Crystal; Space group; observed; Method; Average volume per atom [Å³/atom]
Fr2UCl6; P-3m1; -; r2SCAN+U; 34.7
monoclinic Ba2SrAs2; No. 14; -; r2SCAN+rVV10; 37.2
orthorhombic Ni3CoF8; No. 21; -; r2SCAN+U; 12.4
monoclinic SrSnO3; No. 15; SrSnO3 (Pnma): volume = 13.07 Å³/atom (diffraction); r²SCAN; 15.2